Calculated properties

PBE gives Mo substituting for Ti (MoTi) in orthorhombic ordered Zr0.5Ti0.5Si2 in Amm2 (1 in 5) a density of states within about 0.4 eV of the Fermi level of 0.343 states/eV per atom. HSE03 gives O2-CoLiO2 a calculated band gap of 3.9 eV. PBE gives the (11-20) surface of LuScNi2Sb2 in R3m (6.5 Å film) (remark: doubtful: it includes the strain energy of another functional's geometry) a surface energy of 1.3 J/m2. PET-OMat-S (machine-learned potential) predicts that Ca2Pd2Ge in Fdd2 has an energy of formation of -0.8 eV/atom. BLYP predicts that a (010)-oriented surface of beta-WP2 (16.7 Å film) has a work function of 4.6 eV. r2SCAN+D3(BJ) predicts that Hf4S2Se3Te3 in P3m1 (remark: doubtful) has a density of states within about 0.4 eV of the Fermi level of 0.111 states/eV per atom. WC predicts that trigonal SnGe2SeTe2 in P3m1 has a calculated widest gap near the Fermi level of 0.393 eV and a calculated gap between filled and empty levels of 0.393 eV. PBE gives a (100)-oriented surface of orthorhombic VTiGe2 in Imm2 (9.5 Å film) a density of states within about 0.2 eV of the Fermi level of 0.769 states/eV per atom. r²SCAN gives TlSe-type InTlTe2 a lattice constant a of 8.658 Å, a lattice constant c of 7.281 Å, a density of 6.990 g/cm³, a mean distance to the nearest neighbour of 3.035 Å and a shortest distance between two atoms of 2.833 Å. When InTlTe2 (I4/mcm) is measured, a = 8.494, c = 7.181 Å (diffraction). PBE0@PBE predicts that a (11-20)-oriented surface of trigonal ordered Ga0.5Al0.5Sb in P3m1 (6.6 Å film) has an electron affinity of 4.0 eV. PET-OMat-S (machine-learned potential) predicts that Sb substituting for Te (SbTe) (site 2 of 3) in triclinic Pb6SeTe5 in P-1 (1 in 10) has a substitution energy of 1.3 eV. MACE-MPA-0 (machine-learned potential) gives Si substituting for P (SiP) in rock-salt SnP in Fm-3m (1 in 16) a substitution energy of 0.7 eV. PBE+D3(BJ) gives W2MoS4Se2 in Cm a hole mass (harmonic mean over directions) of 0.710 m_e. MEAM (force field) gives the neutral Li self-interstitial (Li_i) in face-centered cubic Li (36-atom cell, from the pure elements) (remark: doubtful) a defect formation energy of 0.7 eV. PBEsol predicts that a (100)-oriented surface of orthorhombic VRuO4 in Cmmm (13.0 Å film) has a density of states within about 0.2 eV of the Fermi level of 0.569 states/eV per atom. PBEsol predicts that a (100)-oriented surface of orthorhombic Co2ReWP2 in Pmn2_1 (7.6 Å film) (remark: doubtful: the average over energy may be far from the value at the Fermi level itself, and can even change the other way) has a density of states within about 0.2 eV of the Fermi level of 0.942 states/eV per atom. r²SCAN predicts that tetragonal NbTiSr2O6 in P4/mmm has a density of states within about 0.4 eV of the Fermi level of 0.217 states/eV per atom. r²SCAN predicts that the (110) surface of B2 FeRh in Pm-3m (12.6 Å film) has a work function of 4.8 eV. revTPSS gives a (0001)-oriented surface of C40 WSi2 (6.6 Å film) a work function of 4.3 eV. Experiment gives WSi2 (I4/mmm) a work function of 4.7 eV (300 K). PBEsol gives tetragonal MgKSb in P4/nmm a static permittivity of 13. vdW-DF-cx predicts that a (11-20) thin film of LuLaO3 (about 8 Å thick (on the ordered crystal's own axes)) has an ionization energy of 4.3 eV. optB86b-vdW predicts that a (001)-oriented surface of orthorhombic CuSr2O3 in Immm (6.3 Å film) has a work function of 2.4 eV. vdW-DF2 gives Cl substituting for O (ClO) in normal spinel TiMg2O4 (3.12% Cl) a net spin moment of the cell of 1 μB and a largest spin moment on one atom of 0.565 μB. PBEsol gives orthorhombic Ti2HfSiO8 in C222 a lattice constant a of 5.295 Å, a lattice constant b of 9.540 Å, a lattice constant c of 5.323 Å, a density of 5.314 g/cm³, a mean distance to the nearest neighbour of 1.866 Å and a mean distance from Si to its 6 nearest neighbours of 1.807 Å.